When Al2SiSe (space group I-42d) (on the lattice of Al2SiTe) is calculated with revTPSS, the calculated smallest direct gap is 1.552 eV.
We ran GGA-PBEsol on rhombohedral ordered Si$_{0.3}$Ge$_{0.7}$ (space group R3m) (-1% (0001) biaxial strain) and found that its calculated smallest direct gap is 0.496 eV.
We ran HSE on monoclinic lutetium orthoniobate (space group C2/c) (in the BiNbO$_{4}$ lattice) and found that its calculated smallest direct gap is 5.145 eV.
We ran HSE on CuGa3Sb2Te2 (space group P-4m2) and found that its calculated smallest direct gap is 0.692 eV.
We ran r2SCANh on monoclinic AgAuS (space group P2$_{1}$/m) (+2% (100) biaxial strain) and found that its calculated smallest direct gap is 0.809 eV.
We ran r²SCAN on orthorhombic ordered BeHgS$_{0.5}$Te$_{1.5}$ (space group Pmm2) (-3% (001) biaxial strain) and found that its calculated smallest direct gap is 0.381 eV.
When trigonal ordered Ga$_{0.875}$Al$_{0.125}$S (space group P3m1) (under uniaxial strain of +1% in the [11-20] direction) is calculated with BEEF-vdW, the calculated smallest direct gap is 1.582 eV.
When wolframite-type indium orthovanadate is calculated with DD-r2SCANH, the calculated smallest direct gap is 3.314 eV.
When SrAl4O7 (C2/c) is measured, the optical gap is 5.11 eV (powder, doped with 15% Dy3+, combustion synthesis, UV absorption). When monoclinic strontium dialuminate (space group C2/c) is calculated with HSE, the calculated smallest direct gap is 5.547 eV.
When monoclinic ordered Sc$_{0.25}$In$_{0.25}$Al$_{0.5}$N (space group P2/m) (under 6 GPa pressure) is calculated with MVS, the calculated smallest direct gap is 2.414 eV.
As measured, unstrained CdSiP2 (I-42d) has a smallest direct gap of 2.65 eV (298 K). When orthorhombic cadmium silicon diphosphide (space group Pna2$_{1}$) (in the ZnSiP$_{2}$ lattice) is calculated with sX-LDA, the calculated smallest direct gap is 2.228 eV.
We ran LDA (VWN) on rhombohedral InAlO$_{3}$ (space group R3c) and found that its calculated smallest direct gap is 2.433 eV.
We ran HSE06+D3(BJ) on rhombohedral Bi$_{2}$S$_{2}$Se (space group R-3m) and found that its calculated smallest direct gap is 1.198 eV, its hole mass (harmonic mean over directions) is 0.383 m_e, its shear modulus (Hill average) is 26.55 GPa, its Young's modulus (Hill average) is 66.08 GPa, its elastic constant C11 is 100.8 GPa and its elastic constant C12 is 29.94 GPa.
Measurements on Ba2BiTaO6 (R-3) find a band gap of 3.2 eV (film, 40 nm, optical absorption). When rhombohedral double perovskite Ba$_{2}$BiTaO$_{6}$ (under 15 GPa pressure) is calculated with DSH, the calculated smallest direct gap is 3.951 eV.
When trigonal Sr$_{3}$Ti$_{2}$SnO$_{9}$ (space group P-3m1) (uniaxial [11-20] strain of -3.6%, laterally clamped) is calculated with r2SCAN+rVV10, the calculated smallest direct gap is 3.220 eV.
When RbIrS2 (space group R3m) is calculated with DD-r2SCANH, the calculated smallest direct gap is 2.380 eV.